| Crystal | Space group | Case | Functional | V/N [Å³ per atom] | experiment |
|---|---|---|---|---|---|
| wurtzite GaSb | P63mc | - | MACE-MPA-0 (machine-learned potential) | 29.7 | - |
| GeSi9C2 | P3m1 | - | PET-MAD-S 1.6 (machine-learned potential) | 17.1 | - |
| Ca2HfSnO6 | P4/mmm | - | SevenNet-0+D3(BJ) (machine-learned potential) | 13.4 | - |
| L12 NiAu3 | Pm-3m | - | AM05 | 15.3 | - |
| Ge5SiN8 | F-43m | (111) biaxial strain, ε = +1% | DFT (PBE) | 10.1 | - |
| fluorite-type Al2Cu | Fm-3m | 5 GPa | DFT (r2SCAN) | 15.0 | Al2Cu (I4/mcm) at ambient pressure: volume = 14.96 Å³/atom (diffraction) |
| Nb2Mo2Se5S | Pm | +2.4% biaxial strain in the (001) plane | PET-OMAD-S (machine-learned potential) | 19.0 | - |
| rock-salt TaC | Fm-3m | - | rSCAN | 11.1 | volume = 11.04 Å³/atom (diffraction) |
| tetragonal NaNbO3 | P4/mbm | (100) biaxial strain, ε = -1% | PET-OMAD-S+D3(BJ) (machine-learned potential) | 11.5 | unstrained NaNbO3 (Pbcm): volume = 11.92 Å³/atom (diffraction) |
| HfSiC2 | P3m1 | - | PET-OMat-S (machine-learned potential) | 13.3 | - |
| InGa3P3As | P3m1 | - | DFT (LDA) | 21.8 | - |
| rock-salt PbSe | Fm-3m | +0.8% biaxial strain in the (110) plane | PET-OMat-S (machine-learned potential) | 30.3 | unstrained PbSe (Fm-3m): volume = 28.71 Å³/atom (diffraction) |